Calculated properties

DFT-r2SCAN predicts that SrNiN in P4₂/mmc (spin-restricted) has a theoretical energy band gap of 0.00 eV.
DFT-r2SCAN predicts that La₂Ru₂Ge in Immm has a theoretical energy band gap of 0.00 eV.
r2SCAN+rVV10 predicts that Sr₂O(O₂) in P4/mmm has a theoretical energy band gap of 2.43 eV.
DFT-r2SCAN gives CaBeF₄ (calcium tetrafluoroberyllate) in I4₁/a a theoretical energy band gap of 9.06 eV.
DFT-HSE06 predicts that CuBr in P63/mmc has a theoretical energy band gap of 2.09 eV. Experiment gives CuBr (F-43m) a band gap of 3.0 eV (approximate).
vdW-DF-cx gives LaAlI in P3̄m1 a theoretical energy band gap of 0.00 eV.
DFT-HSE06 gives Y(TeO₃)F in P2₁/m a theoretical energy band gap of 4.42 eV.
DFT-HSE06 predicts that Cs₂SnCl₄ in Aea2 has a theoretical energy band gap of 3.47 eV.
DFT-HSE06 predicts that ZnBeTe2 in P-4m2 has a theoretical energy band gap of 2.53 eV.
DFT-HSE06 gives wulfenite (lead(II) molybdate) a theoretical energy band gap of 3.61 eV.
DFT-r2SCAN predicts that Er₂MgNi₂ in P4/mbm (remark: 4f levels left out) has a theoretical energy band gap of 0.00 eV.
DFT-r2SCAN gives Cs₂SnO₃ (cesium stannate) in Cmcm a theoretical energy band gap of 3.25 eV.
rev-vdW-DF2 predicts that WO₂I₂ (tungsten diiodide dioxide) in I4/mmm has a theoretical energy band gap of 0.00 eV.
G0W0 with spin-orbit coupling gives AgMg₂InTe₄ in I4̄2m a theoretical energy band gap of 2.17 eV.
DFT-HSE06 gives K₂CdI₂F₂ in I4/mmm a theoretical energy band gap of 3.70 eV.
DFT-HSE06 gives TlBiOF₂ in P4/nmm a theoretical energy band gap of 3.65 eV.
DFT-HSE06 predicts that TiCl2F2 in I4/mmm has a theoretical energy band gap of 2.60 eV.
DFT-HSE06 predicts that TaReO6 in P21 has a theoretical energy band gap of 2.32 eV.
DFT-r2SCAN gives In₆TeO₁₂ in R3̄ a theoretical energy band gap of 1.92 eV.
DFT-r2SCAN predicts that Y3CNF2 in P21/m has a theoretical energy band gap of 0.84 eV.
DFT-PBE gives Th₃In in Pm3̄n a theoretical energy band gap of 0.00 eV.
DFT-HSE06 gives Tl₂TaOF₅ in Cm a theoretical energy band gap of 5.33 eV.
DFT-PBE gives Pd2CuSb in Fm-3m a theoretical energy band gap of 0.00 eV.
DFT-HSE06 gives bismuthinite (bismuth trisulfide) a theoretical energy band gap of 2.06 eV. When it is measured, the band gap is 1.3 eV (orthorhombic).